Calculated properties

Q: What does DD-r2SCANH give for a neutral native Cs interstitial in Cs2SeCl6 (Fm-3m, no. 225) (supercell of 36 atoms) (remark: doubtful)?
A: The calculated widest gap near the Fermi level is 3.091 eV.

Task: estimate the HSE06 result for Ga2AlAsSe3 (Cm).
Answer: calculated widest gap near the Fermi level 1.231 eV and calculated gap between filled and empty levels 1.231 eV

Q: What does HSE06 give for Bi substituting for Sn (next to 4 S and 2 Te) in a sheet of Sn2S3Te (1 in 12)?
A: The calculated widest gap near the Fermi level is 0.853 eV and the largest spin moment on one atom is 0.106 μB.

Task: estimate the LC-ωPBE result for C on a lattice site in hexagonal-diamond Ge (1 out of 48) (remark: doubtful).
Answer: calculated widest gap near the Fermi level 4.514 eV and calculated gap between filled and empty levels 4.514 eV

Q: What does DD-r2SCANH give for a neutral Si-on-Cl antisite (site 1 of 2) in SiCl2 (Pnma) (24-atom cell) (remark: doubtful)?
A: The calculated widest gap near the Fermi level is 2.208 eV.

Q: What does optPBE-vdW give for a substitutional Sb impurity at the Ge site in SnGeO4 (I41md, no. 109) (x_Sb = 16.7%)?
A: The calculated widest gap near the Fermi level is 0.788 eV and the calculated gap between filled and empty levels is 0.000 eV.

Q: What does B1WC give for a neutral O vacancy (site 2 of 3) in tavorite-type HFeSO5 (C2/c, no. 15) (supercell of 32 atoms) (remark: not the ground state)?
A: The calculated widest gap near the Fermi level is 2.273 eV, the calculated gap between filled and empty levels is 2.273 eV, the net spin moment of the cell is 20 μB and the largest spin moment on one atom is 4.226 μB.

Task: estimate the HSE06 result for a substitutional Nb impurity at the Zn site in ZnO (1 out of 18) (remark: doubtful: the moment doesn't fit the electron count, so bands are partly filled on this k-mesh).
Answer: calculated widest gap near the Fermi level 2.360 eV, calculated gap between filled and empty levels 0.000 eV, net spin moment of the cell 2 μB and largest spin moment on one atom 1.515 μB
Experiment gives undoped ZnO (wurtzite, P63mc) a band gap of 3.37 eV (bulk).

Q: What does LDA give for a neutral Ge vacancy (site 1 of 5) in SnGe5Se3Te3 (Cm, no. 8) (supercell of 36 atoms)?
A: The calculated widest gap near the Fermi level is 0.317 eV and the calculated gap between filled and empty levels is 0.000 eV.

Q: What does PBEsol give for a substitutional Si impurity at the Al site in ScIn2AlN4 (R3m, no. 160) (1 out of 4)?
A: The calculated widest gap near the Fermi level is 0.928 eV and the calculated gap between filled and empty levels is 0.000 eV.

Task: estimate the PBEsol result for a substitutional Sb impurity at the S site (3-fold site) in Al2S3 (I41md, no. 109) (1 out of 24).
Answer: calculated widest gap near the Fermi level 1.333 eV and calculated gap between filled and empty levels 0.147 eV
Experimentally, undoped Al2S3 (wurtzite) has a band gap of 4.1 eV (298 K).

Q: What does GW (G0W0@r2SCAN) give for Zn3STe2 (C222, no. 21)?
A: The calculated widest gap near the Fermi level is 1.334 eV and the calculated gap between filled and empty levels is 1.334 eV.

Q: What does HSE06 give for a substitutional Br impurity at the O site (site 4 of 4) in SrCaTi2O6 (Pmc21, no. 26) (1 out of 24)?
A: The calculated widest gap near the Fermi level is 3.631 eV and the calculated gap between filled and empty levels is 0.000 eV.

Q: What does DD-r2SCANH give for P substituting for S (site 2 of 2) in Cd5OS4 (I-4m2) (1 in 12)?
A: The calculated widest gap near the Fermi level is 1.334 eV, the calculated gap between filled and empty levels is 1.334 eV, the net spin moment of the cell is 1 μB and the largest spin moment on one atom is 0.460 μB.

Task: estimate the HISS result for a neutral native Se interstitial in Sc2Se3 (P-31c, no. 163) (supercell of 40 atoms).
Answer: calculated widest gap near the Fermi level 1.980 eV and calculated gap between filled and empty levels 1.980 eV
Experiment gives undoped Sc2Se3 (Fddd) a band gap of 2.13 eV.

Q: What does HSE06 give for As substituting for O in Ba4O3 (P-43m) (1 in 12)?
A: The calculated widest gap near the Fermi level is 0.371 eV and the calculated gap between filled and empty levels is 0.000 eV.

Q: What does LDA give for a substitutional Ta impurity at the Te site in beta-TeO3 (x_Ta = 25%)?
A: The calculated widest gap near the Fermi level is 1.323 eV and the calculated gap between filled and empty levels is 0.000 eV.
Measurements on undoped TeO3 (VF3-type rhombohedral (phase I, beta-TeO3), R-3c) find a band gap of 3.25 eV (powder).

Q: What does BEEF-vdW give for a substitutional H impurity at the O site in Fr3OI (P63/mmc, no. 194) (1 out of 6)?
A: The calculated widest gap near the Fermi level is 1.439 eV and the calculated gap between filled and empty levels is 0.000 eV.

Task: estimate the DD-RSH-CAM result for a neutral Mg vacancy in Mg2Ga3AlO8 (C2/m, no. 12) (supercell of 28 atoms) (remark: doubtful).
Answer: calculated widest gap near the Fermi level 2.926 eV

Task: estimate the DD-r2SCANH result for a neutral S vacancy (site 1 of 4) in Sn3PtS4Se4 (Pm, no. 6) (supercell of 24 atoms).
Answer: calculated widest gap near the Fermi level 1.589 eV and calculated gap between filled and empty levels 1.589 eV

Q: What does HSE06 give for a substitutional S impurity at the O site in Sc2ZnO4 (Fd-3m, no. 227) (x_S = 12.5%)?
A: The calculated widest gap near the Fermi level is 3.524 eV and the calculated gap between filled and empty levels is 3.524 eV.

Task: estimate the DSH result for Sb substituting for Se in Ba4SeTe3 (Cmmm) (1 in 4) (remark: doubtful).
Answer: calculated widest gap near the Fermi level 1.261 eV and calculated gap between filled and empty levels 1.261 eV

Task: estimate the DD-r2SCANH result for a substitutional Bi impurity at the Se site in BaYAgSSe2 (Cmcm, no. 63) (1 out of 12) (remark: doubtful).
Answer: calculated widest gap near the Fermi level 0.674 eV

Task: estimate the HSE06 result for chalcopyrite ZnSnP2 (I-42d).
Answer: calculated widest gap near the Fermi level 1.718 eV and calculated gap between filled and empty levels 1.718 eV
When it is measured, the band gap is 1.45 eV (chalcopyrite, 300 K, direct, undoped).